{"compound": "Ga₂Al₃BN₆", "space_group": "No. 8", "method": "DFT (PBEsol)", "volume [Å³ per atom]": 9.9}
{"compound": "BAl₃PSbAs₂", "space_group": "No. 38", "method": "vdW-DF2", "remark": "doubtful: it includes the strain energy of another functional's geometry", "energy of formation [eV per atom]": -0.39}
{"compound": "SrFeCO₂", "space_group": "No. 123", "system": "spins alternating (100) planes", "method": "DFT (PBE)", "density of states within about 0.4 eV of the Fermi level [states/eV per atom]": 0.452, "largest spin moment on one atom [μB]": 1.810, "energy relative to the ferromagnetic start [meV per Fe atom]": 69.86}
{"compound": "GaAl3P2Sb2", "space_group": "P-4m2", "system": "+1% biaxial strain in the (001) plane", "method": "r2SCAN+D3(BJ)", "volume [Å³ per atom]": 24.4}
{"compound": "CsRbSnI₆", "space_group": "No. 216", "method": "DFT (PBE)", "bulk modulus [GPa]": 8}
{"compound": "Ca₂MoFeSi₂", "space_group": "No. 115", "system": "at 3 GPa", "method": "optB88-vdW", "density of states within about 0.2 eV of the Fermi level [states/eV per atom]": 0.686, "spin polarisation near the Fermi level [%]": 26.63, "largest spin moment on one atom [μB]": 2.024}
{"compound": "PtMn₂", "space_group": "No. 71", "method": "PET-OMat-S (machine-learned potential)", "remark": "not the ground state", "lowest optical phonon at the zone centre (negative if imaginary) [cm⁻¹]": 148.2}
{"compound": "ordered Zr₀.₂₅Ti₀.₇₅O₂", "space_group": "No. 21", "system": "+2.4% biaxial strain in the (100) plane", "method": "GFN1-xTB (tight binding)", "computed smallest direct gap [eV]": 1.709}
{"compound": "cubic WO₃", "method": "DFT (r2SCAN)", "volume [Å³ per atom]": 13.7, "lab value": "WO3 (P21/c): volume 13.24 Å³/atom (diffraction)"}
{"compound": "HfTiVN₃", "space_group": "No. 156", "system": "-1.6% biaxial strain in the (10-10) plane", "method": "DFT (PBEsol)", "computed band gap [eV]": 0.00}
{"compound": "TiTaAl₂", "space_group": "No. 123", "method": "DFT (PBEsol)", "volume [Å³ per atom]": 16.0}
{"compound": "Ti₃Nb₃Al₂C₄", "space_group": "No. 164", "system": "-3% biaxial strain in the (10-10) plane", "method": "DFT (PBE)", "volume [Å³ per atom]": 12.6}
{"compound": "ZnTe", "system": "+1.5% biaxial strain in the (001) plane", "method": "HSE06@PBE", "computed smallest direct gap [eV]": 2.046, "lab value": "unstrained ZnTe (zinc blende, F-43m): band gap 2.25 eV"}
{"compound": "Ba₂ZnMoO₆", "space_group": "No. 225", "system": "at 16 GPa", "method": "DFT (r2SCAN)", "computed smallest direct gap [eV]": 2.828}
{"compound": "Fe2Co2Pt", "space_group": "I4mm", "method": "DFT (LDA)", "density [g/cm³]": 12.34, "mean distance to the nearest neighbour [Å]": 2.419, "lattice constant a [Å]": 2.697, "mean distance from the Pt site to its 12 nearest neighbours [Å]": 2.649}
{"compound": "BiAsSTe₂", "space_group": "No. 160", "method": "PBE+D3(BJ)", "lowest optical phonon at the zone centre (negative if imaginary) [cm⁻¹]": 43.11}
{"compound": "SnGeSi8", "space_group": "R3m", "method": "DFT (PBE)", "lattice constant a [Å]": 3.964, "lattice constant c [Å]": 48.68, "density [g/cm³]": 3.128, "mean distance to the nearest neighbour [Å]": 2.393, "shortest distance from Sn to its first shell of neighbours [Å]": 2.515, "longest distance from Sn to its first shell of neighbours [Å]": 2.615}
{"compound": "ordered In₀.₅Al₀.₅N", "space_group": "No. 156", "system": "at 20 GPa", "method": "DFT (PBEsol)", "change in volume [%]": -9.589}
{"compound": "ordered TaW₀.₅Mo₀.₅S₄", "space_group": "No. 8", "method": "r2SCAN+D3(BJ)", "shortest distance from W to its first shell of neighbours [Å]": 2.412, "longest distance from W to its first shell of neighbours [Å]": 2.420}
{"compound": "TaCrN2", "space_group": "Pmm2", "method": "DFT (PBE)", "density [g/cm³]": 11.24, "mean distance to the nearest neighbour [Å]": 2.136, "lattice constant a [Å]": 2.778, "lattice constant b [Å]": 2.842, "lattice constant c [Å]": 4.882, "mean distance from the Cr site to its 6 nearest neighbours [Å]": 2.127}
{"compound": "TiHfCN", "space_group": "No. 160", "system": "+3.6% uniaxial strain along [1-100], other dimensions held", "method": "DFT (PBE)", "mean distance to the nearest neighbour [Å]": 2.222, "shortest distance from Ti to its first shell of neighbours [Å]": 2.196, "longest distance from Ti to its first shell of neighbours [Å]": 2.295}
{"compound": "PdPtS2", "space_group": "Pmm2", "method": "DFT (PBE)", "energy of formation [eV per atom]": -0.40}
{"compound": "MoPdGe", "space_group": "P4/nmm", "method": "rSCAN", "density of states within about 0.2 eV of the Fermi level [states/eV per atom]": 0.617}
{"compound": "hexagonal BaTiO₃", "space_group": "No. 194", "method": "DFT (PBEsol)", "lattice constant a [Å]": 5.689, "lattice constant c [Å]": 13.88, "density [g/cm³]": 5.970, "mean distance to the nearest neighbour [Å]": 2.128, "shortest distance from Ti to another atom [Å]": 1.942, "lab value": "a = 5.74, c = 14.05 Å (hexagonal), density 5.806 g/cm³ (hexagonal)"}
{"compound": "SnHfO4", "space_group": "Cmmm", "method": "DFT (LDA)", "volume [Å³ per atom]": 12.0}
{"compound": "CaHgBiF", "space_group": "No. 129", "method": "PET-MAD-S 1.6 (machine-learned potential)", "remark": "doubtful: it relaxed to a cell whose proportions differ from the given one's by over 8%", "volume [Å³ per atom]": 23.8}
{"compound": "TiGe", "space_group": "F-43m", "method": "DFT (PBEsol)", "computed smallest direct gap [eV]": 0.151}
{"compound": "GeSi₅", "space_group": "No. 156", "method": "PET-OMat-S (machine-learned potential)", "shear modulus (Hill average) [GPa]": 58.27, "Young's modulus (Hill average) [GPa]": 141.5, "elastic constant C11 [GPa]": 168.1, "elastic constant C12 [GPa]": 44.37, "elastic constant C13 [GPa]": 35.23, "elastic constant C33 [GPa]": 175.9}
{"compound": "Hf₃S₄Se₂", "system": "ultrathin sheet", "method": "WC", "remark": "doubtful", "electron affinity [eV]": 4.98}
{"compound": "rock-salt ZrC", "method": "PET-OMAD-S (machine-learned potential)", "bulk modulus [GPa]": 229, "lab value": "bulk modulus 209 GPa (ultrasonic)"}
{"compound": "PbHgSTe", "space_group": "R3m", "method": "DFT (PBE)", "volume [Å³ per atom]": 36.0}
{"compound": "CuNb", "space_group": "No. 221", "method": "revPBE", "energy of formation [eV per atom]": 0.19}